Computed values

* cubic BiAuCa(110) surface, film thickness 14.5 Å: GGA-PBEsol calculated band gap 0.00 eV
* Ni2Ca(10-10) surface in P63/mmc, film thickness 4.3 Å: GGA-PBEsol net moment 0.22 μB per atom
* W2ZrO8 in C2/m: HSE06+D3(BJ) calculated band gap 4.91 eV [observed: W2ZrO8 (P213): optical gap = 4.0 eV (at an unstated temperature)]
* InAgSr in P31m: HSE12s density of states within about 0.4 eV of the Fermi level 0.518 states/eV per atom